Ni2Fe2Co2Pd (space group Cm), R3m order with 25% unlike pairs
functional: PBEsol
magnetic moment: 1.41 μB/atom

La₄Pb₂O (space group I4/mmm), -3.6% strain applied along the [100] axis
functional: HSE06
computed band gap: 0.00 eV

Cd3Be5Se4Te4 (space group R3m)
functional: PET-OMat-S (machine-learned potential)
formation energy: -0.43 eV/atom

BaYCuS₂Te (space group Cmcm)
functional: HSE06
computed band gap: 1.28 eV

LiGa2PSe2 (space group I-4m2)
functional: LDA
volume: 21.4 Å³/atom

MgHgZnCdS₄ (space group Cm)
functional: BEEF-vdW
hole mass (harmonic mean over directions): 0.340 m_e

Ge9Sn (space group I-4)
functional: HSE06
computed band gap: 0.53 eV
measured: Ge0.9Sn0.1 (alloy, Fd-3m): smallest direct gap = 0.53 eV (film, 59 nm, 82 K, photovoltage spectroscopy)

AlNb₄Mo₅ (space group P4/mmm)
functional: PBEsol
computed band gap: 0.00 eV

Be₂STe (space group Pmc2₁)
functional: r2SCAN50
computed smallest direct gap: 5.304 eV

Cu2ZnGeS3Te (space group P1)
functional: HSE06
longest distance from Cu to its first shell of neighbours: 2.591 Å

C₁₈H₁₂ClN₃O₃ (space group P-1)
functional: HSE06+D3
computed band gap: 3.12 eV

Ba₄Ni (space group Fdd2), (001) biaxial strain, ε = +2%
functional: r²SCAN
density of states within about 0.2 eV of the Fermi level: 0.818 states/eV per atom
energy relative to the unstrained cell: 2.134 meV/atom
mean in-plane stress, positive in tension: 0.402 GPa

LiSeAsS (space group Cm), +1% biaxial (100) strain at constant perpendicular cell length
functional: SCAN
electron effective mass: 0.13 m_e

Y₄Rh₃Pt (space group P4/mmm), (110) biaxial strain, ε = +1%
functional: PET-MAD-S 1.6 (machine-learned potential)
energy relative to the unstrained cell: 1.879 meV/atom
mean in-plane stress, positive in tension: 1.497 GPa

LuBiO₄ (space group P2₁/c), -0.5% strain applied along the [001] axis
functional: PET-MAD-S 1.6 (machine-learned potential)
volume: 13.0 Å³/atom

RuCoNi₂Si₈ (space group R-3m), -2% strain applied along the [1-100] axis
functional: PBEsol
density of states within about 0.4 eV of the Fermi level: 0.269 states/eV per atom
energy relative to the unstrained cell: 2.912 meV/atom
uniaxial stress, positive in tension: -3.471 GPa